At the DFT-r2SCAN level, Sn3SSeTe (P3m1) shows a lattice constant a of 4.275 Å, a lattice constant c of 10.80 Å, a density of 5.779 g/cm³, a mean distance to the nearest neighbour of 2.900 Å and a shortest distance between two atoms of 2.799 Å.

According to PBE+D3(BJ), epsilon-indium monoselenide (P-6m2) has a lattice constant a of 4.036 Å and a lattice constant c of 16.63 Å. Experimentally, InSe (P-6m2) has a = 4.005, c = 16.64 Å (X-ray diffraction).